Simulation summary

When LaNi$_2$P$_2$(100) surface (space group I4/mmm) (slab thickness = 6.0 Å) is calculated with DFT-r2SCAN, the electron work function is 3.9 eV.
We ran RPBE on VCr$_2$O$_6$(001) surface (space group P4$_2$/mnm) (slab thickness = 17.1 Å) and found that its electron work function is 4.2 eV.
When TaNbN(11$\bar{2}$0) surface (space group P3m1) (slab thickness = 6.2 Å) is calculated with DFT-r2SCAN, the electron work function is 3.6 eV.
When a sheet of Hf4SeS3Te4 (space group P3m1) (1 layer) is calculated with DFT (LDA), the electron work function is 5.0 eV.
When MnP-type rhodium germanide(001) surface (slab thickness = 9.7 Å) is calculated with PW91, the electron work function is 4.4 eV.
We ran DFT (LDA) on HfZr$_5$Au$_2$Ag(100) surface (space group Fmm2) (slab thickness = 9.2 Å) and found that its electron work function is 3.4 eV.
When FePtSi$_2$(001) surface (space group P2$_1$) (slab thickness = 9.4 Å) is calculated with DFT-PBE (remark: doubtful), the electron work function is 4.9 eV.
When LuReNiAl(110) surface (space group F$\bar{4}$3m) (slab thickness = 4.4 Å) is calculated with DFT-PBE, the electron work function is 3.1 eV.
In experiments on Y (P63/mmc), the work function is 3.1 eV (photoelectric measurement). We ran DFT-PBEsol on hcp yttrium(11$\bar{2}$0) surface (slab thickness = 10.8 Å) and found that its electron work function is 3.0 eV.
When a sheet of VS2 (space group P-3m1) (3 layers) is calculated with DFT-r2SCAN, the electron work function is 5.6 eV.
When a (010) slab of Ta2MoCN2 (space group Amm2) (13.6 Å thick layer) is calculated with DFT-r2SCAN, the electron work function is 4.5 eV.
We ran RPBE on a (100)-oriented slab of indium bismuthide (InBi) (approx. thickness 10 Å, As instead of the outermost Bi) and found that its electron work function is 4.1 eV.
When L12 Pt$_3$Fe(111) surface (space group Pm$\bar{3}$m) (slab thickness = 4.5 Å) is calculated with vdW-DF-cx (remark: not the ground state), the electron work function is 5.5 eV.
When Si (Fd-3m) is measured, the work function is 4.85 eV (single crystal, (001) face, 2x1 reconstructed clean surface). When beta-tin silicon(001) surface (space group I4$_1$/amd) (slab thickness = 4.6 Å) is calculated with DFT-r2SCAN, the electron work function is 3.8 eV.
Measurements on TiN (Fm-3m) find a work function of 4.7 eV. We ran DFT (LDA) on the (001) surface of rock-salt TiN (space group Fm-3m) (6.3 Å film) and found that its electron work function is 3.2 eV.
We ran PW91 on a Sb-on-Te substitution (SbTe) (site 2 of 2) in a sheet of Ge$_4$Te$_3$Se (16.7% Sb-doped) (remark: doubtful) and found that its electron work function is 4.5 eV.